First-principles data

We ran r²SCAN+rVV10 on Rb2S3 in Cmc21 and found that its shear modulus G is 10 GPa and its Young's modulus of elasticity is 25 GPa. We ran DFT-r2SCAN on samarium rhodium germanide (SmRhGe3) in I4mm and found that its shear modulus G is 45 GPa and its Young's modulus of elasticity is 119 GPa. When thorium osmium carbide (Th3OsC3) in Cmcm is calculated with DFT-r2SCAN, the shear modulus G is 65 GPa and the Young's modulus of elasticity is 169 GPa. We ran DFT-r2SCAN on Co8Ir in I4/mmm and found that its shear modulus G is 104 GPa and its Young's modulus of elasticity is 268 GPa. When cubic SrVO3 in Pm-3m is calculated with DFT-r2SCAN, the shear modulus G is 114 GPa and the Young's modulus of elasticity is 288 GPa. In experiments on it, the shear modulus is 90 GPa and the Young's modulus is 224 GPa. When CaLu2O4 in Pnma is calculated with DFT-r2SCAN, the shear modulus G is 75 GPa and the Young's modulus of elasticity is 187.1 GPa. When lithium strontium nitride (LiSrN) in P4_2/mmc is calculated with DFT-r2SCAN, the shear modulus G is 29 GPa and the Young's modulus of elasticity is 76 GPa. When La2Cu6P5 in I4/mmm is calculated with DFT-r2SCAN, the shear modulus G is 43 GPa and the Young's modulus of elasticity is 113 GPa. We ran DFT-r2SCAN on BeSeO4 in I-4 and found that its shear modulus G is 29 GPa and its Young's modulus of elasticity is 68 GPa. We ran DFT-r2SCAN on Hf3Cu2Ga4 in Cm and found that its shear modulus G is 74.2 GPa and its Young's modulus of elasticity is 189 GPa. We ran r²SCAN+rVV10 on Mg3Te2Se in Cc and found that its shear modulus G is 14 GPa and its Young's modulus of elasticity is 39 GPa. We ran DFT-r2SCAN on rock-salt MnTe and found that its shear modulus G is 34 GPa and its Young's modulus of elasticity is 84 GPa. Experiment gives MnTe (F-43m) a Young's modulus of 34 GPa (film, nanoindentation on the). We ran DFT-r2SCAN on hafnium cobalt silicide (Hf3Co4Si4) in Immm (non-spin-polarized) and found that its shear modulus G is 120 GPa and its Young's modulus of elasticity is 299 GPa. We ran DFT-r2SCAN on intermetallic MnPd6Zn5 in Cmmm and found that its shear modulus G is 60 GPa and its Young's modulus of elasticity is 159 GPa. When yttrium nickel manganese oxide (Y4NiMn3O12) in P-1 is calculated with DFT-r2SCAN, the shear modulus G is 80 GPa and the Young's modulus of elasticity is 211 GPa. We ran DFT-r2SCAN on cerium chromium nitride (CeCrN2) in Pnma and found that its shear modulus G is 114 GPa and its Young's modulus of elasticity is 285 GPa. We ran r²SCAN+rVV10 on Ca5Sb3Cl in P6_3/mcm and found that its shear modulus G is 31.5 GPa and its Young's modulus of elasticity is 76.5 GPa. We ran DFT-r2SCAN on Rb2SiS3 in C2/m and found that its shear modulus G is 8 GPa and its Young's modulus of elasticity is 21 GPa. When potassium selenide (K2Se2) in P-62m is calculated with DFT-r2SCAN, the shear modulus G is 9 GPa and the Young's modulus of elasticity is 24 GPa. When rubidium barium iodide (RbBaI3) in R-3 is calculated with DFT-r2SCAN, the shear modulus G is 3 GPa and the Young's modulus of elasticity is 7 GPa. We ran DFT-r2SCAN on MoRu in Cmmm and found that its shear modulus G is 113 GPa and its Young's modulus of elasticity is 301 GPa. We ran r²SCAN+U on chromium tantalum oxide (CrTaO4) in I4_1md and found that its shear modulus G is 115 GPa and its Young's modulus of elasticity is 296 GPa. In experiments on CrTaO4 (alloy, P42/mnm), the shear modulus is 107 GPa and the Young's modulus is 268 GPa. We ran r²SCAN+rVV10 on YPS4 in P-1 and found that its shear modulus G is 12 GPa and its Young's modulus of elasticity is 31 GPa. When CuMn2S4 in Fd-3m is calculated with DFT-r2SCAN, the shear modulus G is 32 GPa and the Young's modulus of elasticity is 85 GPa.